Calculated properties

HSE06@PBE gives a (11-20)-oriented wurtzite cadmium(II) telluride surface (11.5 Å thick film) a calculated minimum direct band gap of 2.213 eV. Experimentally, CdTe (P63mc) has a band gap of 1.47 eV (film, UV-Vis absorption). MS2 predicts that trigonal AlB2P3 (space group P3m1) has a calculated minimum direct band gap of 1.911 eV. LDA gives a 2D form of orthorhombic WMoSTe3 (space group Pmc21) (2L) a calculated minimum direct band gap of 0.733 eV. HSE06@PBE predicts that a 2D form of monoclinic SnSSe (space group Pm) (number of layers: 1) has a calculated minimum direct band gap of 1.643 eV.